Cr3PtN (Pm-3m): theory against experiment

### Lattice constant a
| source | value | notes |
|---|---|---|
| DFT-PBE | 3.838 Å | calculated |
| DFT (r2SCAN) | 3.807 Å | calculated |
| expt. | 3.879 Å | experimental column of Table 9.1 |